{"compound": "Cu2In3Sn2", "space_group": "C2/m", "method": "r²SCAN", "density of states within about 0.2 eV of the Fermi level [states/eV per atom]": 0.392}
{"compound": "Cl", "space_group": "Cmce", "system": "at 6 GPa", "method": "TASK", "theoretical band gap [eV]": 3.1}
{"compound": "FeRh2Pt3", "space_group": "P3m1", "method": "MACE-MPA-0 (machine-learned potential)", "volume [Å³/atom]": 15}
{"compound": "YAuO2", "space_group": "P6_3/mmc", "system": "uniaxially strained by -1.5% along [11-20]", "method": "GGA-PBEsol", "mean electron mass [m_e]": 0.45}
{"compound": "MoGa6", "space_group": "Fm-3m", "method": "PET-OMat-S (machine-learned potential)", "energy of formation [eV/atom]": 0.0}
{"compound": "Sr2HfPtO6", "space_group": "Fm-3m", "method": "HSE", "onset of strong absorption (10 per μm) [eV]": 5.009, "reflectance at 589 nm [%]": 12.69, "refractive index at 589 nm": 2.106, "extinction coefficient at 589 nm": 0.000, "refractive index at 193 nm": 2.841, "extinction coefficient at 193 nm": 0.573}
{"compound": "N", "space_group": "Immm", "method": "DD-RSH-CAM", "theoretical band gap [eV]": 14.9, "measured": "N2 (Pa-3): optical gap 8.5 eV (film, 6 K, VUV absorption)"}
{"compound": "LuAsO4", "space_group": "I41/amd", "method": "GGA-PBEsol", "volume [Å³/atom]": 13, "measured": "volume 12.53 Å³/atom (diffraction)"}
{"compound": "ZrTaSnS6", "space_group": "Cm", "system": "(001)-plane biaxial strain: -0.5%", "method": "HSE06+D3(BJ)", "density of states within about 0.2 eV of the Fermi level [states/eV per atom]": 0.157}
{"compound": "MnTe2", "space_group": "Cmce", "system": "(001)-plane biaxial strain: -1.6%", "method": "r2SCAN+rVV10", "theoretical band gap [eV]": 0.0}
{"compound": "Au8Zn2Al", "space_group": "C2/m", "system": "(100)-plane biaxial strain: -1%", "method": "HSE", "volume [Å³/atom]": 17}
{"compound": "Mg2Si2SbPAs2", "space_group": "C2", "method": "EV93", "mean electron mass [m_e]": 0.31}
{"compound": "CuAl2PTe2", "space_group": "I-4m2", "method": "LDA", "energy of formation [eV/atom]": -0.4}
{"compound": "Ti8AgPdZn2", "space_group": "I4/mmm", "system": "uniaxially strained by -0.5% along [001]", "method": "r²SCAN", "density of states within about 0.4 eV of the Fermi level [states/eV per atom]": 0.663, "energy relative to the unstrained cell [meV/atom]": 0.087, "uniaxial stress, positive in tension [GPa]": -0.288}
{"compound": "Au2SnBi", "space_group": "P-6m2", "method": "rMS-RPBEl", "remark": "doubtful: the average over energy may be far from the value at the Fermi level itself, and can even change the other way", "density of states within about 0.2 eV of the Fermi level [states/eV per atom]": 0.408}
{"compound": "ScCr2AlO6", "space_group": "R3", "method": "r²SCAN", "energy of formation [eV/atom]": -3.0}
{"compound": "Ru6Ag6CuNi3", "space_group": "Fmm2", "system": "+6.75% shear strain between [001] and [100]", "method": "GGA-PBEsol", "density of states within about 0.4 eV of the Fermi level [states/eV per atom]": 1.045, "energy relative to the unstrained cell [meV/atom]": 10.95, "shear stress [GPa]": 3.615}
{"compound": "Zn3STe2", "space_group": "C222", "system": "-2.25% biaxial strain in the (001) plane", "method": "HSE", "lattice constant a [Å]": 4.148, "lattice constant b [Å]": 6.865, "lattice constant c [Å]": 9.541, "density [g/cm³]": 5.909, "mean distance to the nearest neighbour [Å]": 2.537, "shortest distance from S to its first shell of neighbours [Å]": 2.440}
{"compound": "AuTlI4", "space_group": "C2/m", "method": "LDA", "remark": "doubtful: the gap is so narrow that the bands may be inverted", "mean electron mass [m_e]": 0.40}
{"compound": "rock-salt ZrS", "space_group": "Fm-3m", "method": "PET-OMat-S (machine-learned potential)", "energy relative to the P4/nmm structure [meV/atom]": 98.27}
{"compound": "Ba2Ni2Pd2Sb3", "space_group": "I-4m2", "system": "on the lattice of Ba2Pt2Pd2Sb3", "method": "LDA", "density of states within about 0.2 eV of the Fermi level [states/eV per atom]": 0.652}
{"compound": "PdNi2Ge4", "space_group": "R-3m", "method": "PET-OMat-S (machine-learned potential)", "lowest optical phonon at the zone centre (negative if imaginary) [cm⁻¹]": 86.53}
{"compound": "Ti4C2PSe", "space_group": "P-6m2", "method": "MACE-MPA-0 (machine-learned potential)", "remark": "without LO-TO splitting", "top optical phonon [cm-1]": 498}
{"compound": "Nb8Al", "space_group": "I4/mmm", "method": "r2SCAN+SOC", "density of states within about 0.2 eV of the Fermi level [states/eV per atom]": 1.030}